DFT results

DFT (LDA) run on ZnSe(110) surface, 12.0-Å-thick slab finished: ionization potential (IP) = 5.9 eV [lab value: ionisation energy 6.82 eV ((110) face)]
PW91 run on alpha-quartz GeO2(0001) surface [P3121], 11.5-Å-thick slab finished: ionization potential (IP) = 8.2 eV
HSE06@PBE run on AlN, (11-20) slab, approximately 11 Å thick finished: ionization potential (IP) = 6.7 eV
LAK run on AlIn4GaSe6, isolated sheet (remark: doubtful) finished: ionization potential (IP) = 6.2 eV